Calculated properties

| crystal | symmetry | case | functional | remark | result | measured |
|---|---|---|---|---|---|---|
| Pt$_3$Se$_4$Te$_2$ | P3m1 | under an applied pressure of 1 GPa | HSE06+D3(BJ) | - | mean density of states in a window of roughly ±0.2 eV centred on E$_F$ 0.238 states/eV per atom | - |
| ZrTi$_3$Pb$_2$O$_4$ | Amm2 | - | MACE-MPA-0 (machine-learned potential) | - | average volume per atom 15.0 Å3/atom | - |
| ZnSe | Pmmn | - | DFT (r2SCAN) | - | calculated smallest direct gap 1.848 eV | ZnSe (zincblende, F-43m): band gap = 2.67 eV |
| AgCuTl$_2$Se$_4$ | I$\bar{4}$2m | - | DFT-PBEsol | - | average volume per atom 26.7 Å3/atom | - |
| Fe$_2$Zn$_2$Ge | P$\bar{3}$m1 | - | LDA+SOC | - | calculated energy gap 0.00 eV | - |
| AgGa | P$\bar{6}$m2 | - | DFT (r2SCAN) | - | mean density of states in a window of roughly ±0.2 eV centred on E$_F$ 0.257 states/eV per atom; mean carrier speed at the Fermi energy 11.48 10⁵ m/s | - |
| MgB2C2 | I4/mcm | - | DFT (r2SCAN) | - | CBM effective mass 0.30 mₑ | - |
| YScAg2 | P4/mmm | - | r2SCAN+D3(BJ) | - | average volume per atom 21.4 Å3/atom | - |
| Sc$_2$O$_2$S | P$\bar{3}$m1 | - | PET-OMAD-S (machine-learned potential) | without LO-TO splitting | ω$_{max}$(Γ) 497 cm-1 | - |
| Ca$_2$Ag | I4/mcm | - | DFT-PBEsol | - | enthalpy of formation -0.23 eV/atom | - |
| Cu$_2$SiO$_4$ | I$\bar{4}$2d | - | DFT-PBEsol | - | minimum optical phonon frequency ω$_{min}$ at the Γ point (imaginary modes negative) 92.68 cm-1 | - |
| chalcopyrite ZnSiSb$_2$ | - | - | PET-MAD-S 1.6 (machine-learned potential) | - | K$_0$ 55 GPa | - |
| YAg$_2$Ga$_2$ | I4/mmm | - | DFT (r2SCAN) | - | average volume per atom 19.5 Å3/atom | - |
| ordered Sn$_{0.125}$Si$_{0.875}$ | Pmm2 | - | DFT-PBEsol | - | average volume per atom 21.6 Å3/atom | - |
| Ag3AuSe2 | R32 | +1% uniaxial strain along [11-20] | hybrid DFT (HSE06) | - | average volume per atom 22.7 Å3/atom | unstrained Ag3AuSe2 (I4132): volume = 20.52 Å³/atom (diffraction) |
| Fe$_3$PbGe$_2$ | P$\bar{6}$m2 | constrained to the Fe$_3$Sn$_2$Pb lattice | hybrid DFT (HSE06) | - | calculated energy gap 0.00 eV | - |
| CsRb$_2$BiF$_6$ | R3 | - | DFT-PBEsol | - | isotropic shear modulus μ (Hill approximation) 8.16 GPa; E$_{Hill}$ 21.89 GPa; C$_{11}$ 43.32 GPa; C$_{12}$ 26.46 GPa; C$_{13}$ 16.85 GPa | - |
| CuSn$_5$ | Cmmm | - | AM05 | - | average volume per atom 23.5 Å3/atom | - |
| Ba2GaSbO6 | Fm-3m | - | DFT (LDA) | - | harmonic mean of the directional hole effective masses 0.938 mₑ; isotropic shear modulus μ (Hill approximation) 108.6 GPa; E$_{Hill}$ 269.6 GPa; C$_{11}$ 292.5 GPa; C$_{12}$ 114.1 GPa | - |
| Si$_3$C | C2/m | - | hybrid DFT (HSE06) | - | average volume per atom 14.9 Å3/atom | - |
| MgSn4SeTe4 | I4mm | - | DFT (LDA) | - | enthalpy of formation -0.36 eV/atom | - |
| Li$_2$TiF$_6$ | P$\bar{3}$1m | +3.38% [0001]/[1$\bar{1}$00] shear strain | DFT (r2SCAN) | without LO-TO splitting | ω$_{max}$(Γ) 606 cm-1 | - |
| SrMg$_2$Si$_2$O$_7$ | Imm2 | - | DFT (r2SCAN) | without LO-TO splitting | ω$_{max}$(Γ) 885 cm-1 | - |
| Y$_3$Ir$_2$Zn | P4/mmm | - | BLYP | - | calculated energy gap 0.00 eV | - |